DFT (PBEsol) run on wurtzite beryllium telluride finished: volume = 22.1 Å3/atom
SevenNet-l3i5 (machine-learned potential) run on Ag2S [Cmcm] finished: volume = 22.4 Å3/atom [experimental value: Ag2S (P21/c): volume = 18.93 Å³/atom (diffraction)]
rVV10 run on trigonal SnSiGe2 [P3m1, trigonal] finished: volume = 26.6 Å3/atom
optB86b-vdW run on tetragonal AlMn3 [I4/mmm, tetragonal], +2% biaxial strain in the (001) plane finished: volume = 12.2 Å3/atom
GFN1-xTB (tight binding) run on SnSi4C5 [P3m1] finished: volume = 11.7 Å3/atom
PET-OMAD-S (machine-learned potential) run on Hf4ZrN5 [I4/m], +1.6% biaxial strain in the (001) plane finished: volume = 11.8 Å3/atom
DFT (PBE) run on rhombohedral SrTiO3 (strontium titanium oxide) [R3m, rhombohedral] finished: volume = 12.3 Å3/atom [experimental value: SrTiO3 (Pm-3m): volume = 11.91 Å³/atom (diffraction)]
PET-OMAD-S (machine-learned potential) run on layered hexagonal scandium mononitride, started as wurtzite finished: volume = 13.1 Å3/atom [experimental value: ScN (Fm-3m): volume = 10.94 Å³/atom (diffraction)]
PET-OMat-S (machine-learned potential) run on tetragonal SiO2 (silicon dioxide) [I4/mmm, tetragonal] finished: volume = 17.8 Å3/atom [experimental value: SiO2 (P3221): volume = 12.56 Å³/atom (diffraction)]
DFT (PBEsol) run on Mg2Zn3O5 [Imm2], +1% uniaxial strain along [100] finished: volume = 11.9 Å3/atom
DFT (PBE) run on Ni6MoSi6 [P6/mmm], +1.2% biaxial strain in the (0001) plane finished: volume = 12.1 Å3/atom
AM05 run on rhombohedral TaVCSi [R3m, rhombohedral], +2.4% biaxial strain in the (0001) plane finished: volume = 12.8 Å3/atom
DFT (r2SCAN) run on tetragonal HfGeO4 (hafnium germanate) [P-4m2, tetragonal] finished: volume = 10.5 Å3/atom [experimental value: HfGeO4 (I41/a): volume = 10.34 Å³/atom (diffraction)]
DFT (PBE) run on PbHgSSe [Pmm2] finished: volume = 33.7 Å3/atom
DFT (LDA) run on rhombohedral Zn3CdSSe3 [R3m, rhombohedral], -2% uniaxial strain along [1-100] finished: volume = 22.1 Å3/atom
PET-MAD-S 1.6 (machine-learned potential) run on monoclinic MoWTi2C4 [C2/m, monoclinic], +2% biaxial strain in the (001) plane finished: volume = 10.5 Å3/atom
DFT (PBE) run on rhombohedral Al2GaInSe6 [R3, rhombohedral] finished: volume = 22.8 Å3/atom
PET-OMat-S+D3(BJ) (machine-learned potential) run on Mg2PI [R3m] finished: volume = 28.9 Å3/atom
r2SCAN+rVV10 run on orthorhombic VTa3O10 [Amm2, orthorhombic] finished: volume = 16.1 Å3/atom
DFT (PBEsol) run on monoclinic Ti2WNbO8 [Cm, monoclinic] finished: volume = 12.3 Å3/atom
PET-MAD-S 1.6+D3(BJ) (machine-learned potential) run on tetragonal KGaF4 (potassium tetrafluorogallate) [I-4m2, tetragonal] finished: volume = 15.4 Å3/atom [experimental value: KGaF4 (Pnma): volume = 14.56 Å³/atom (diffraction)]
DFT (PBEsol) run on antifluorite silver(I) telluride finished: volume = 23.9 Å3/atom [experimental value: Ag2Te (P21/c): volume = 22.56 Å³/atom (297 K, diffraction)]
DFT (PBEsol) run on orthorhombic Mo2Hf2CN [Cmmm, orthorhombic] finished: volume = 13.7 Å3/atom
SevenNet-l3i5 (machine-learned potential) run on C15 HfZn2 [Fd-3m] finished: volume = 16.6 Å3/atom [experimental value: volume = 16.34 Å³/atom (diffraction)]